DFT results

According to GW (G0W0 from PBE), cubic perovskite AgMgF3 [Pm-3m, #221] (fixed NaMgF3 cell) has a calculated E_gap of 5.06 eV.
At the GW (G0W0 from PBE) level, cubic perovskite CaTiO3 shows a calculated E_gap of 3.37 eV. Experiment gives CaTiO3 (orthorhombic, Pnma) a band gap of 3.6 eV.
At the HSE06@PBE level, LiMgP [P4/nmm, #129] shows a calculated E_gap of 2.22 eV. As measured, LiMgP (F-43m) has an optical gap of 2.43 eV (taken as a direct gap, at an unstated temperature).
At the HSE06@PBE level, Na2NbSbO6 [R-3] (R-3 order with 0% unlike pairs) shows a calculated E_gap of 4.54 eV.
At the DFT (PBE) level, InAlN2 [P3m1, #156] shows a calculated E_gap of 0.30 eV. In experiments on Al0.5In0.5N (alloy, wurtzite, P63mc), the optical gap is 2.56 eV (film, sputtered on sapphire, degenerate n-type 10^20-10^21 cm-3, Burstein-Moss shifted).
According to PBEsol+D3(BJ), rosiaite-type CaSb2O6 has a calculated E_gap of 2.51 eV. Experiment gives it a band gap of 3.6 eV (layered structure).
At the PBE0 level, Ta2NbBiO10 [Amm2, #38] shows a calculated E_gap of 3.31 eV.
At the vdW-DF-cx level, In2ScAlN4 [I-42m] (on the lattice of In2GaAlN4) shows a calculated E_gap of 1.68 eV.
According to LAK, Hf6ZrN7 [C2/m] (+2.4% biaxial strain in the (001) plane) has a calculated E_gap of 0.00 eV.
According to HSE06@PBE, LaYAl2O6 [I-42m, #121] has a calculated E_gap of 5.46 eV.
According to DFT (PBEsol), Ca2CuFeO4 [P4/mmm, #123] (+2.4% (001) biaxial strain) has a calculated E_gap of 0.00 eV.
According to WC, Hg [P6/mmm] (+0.8% uniaxial strain along [0001]) has a calculated E_gap of 0.00 eV. As measured, unstrained Hg (solid, R-3m) has a band gap of 0 eV (a metal, no gap).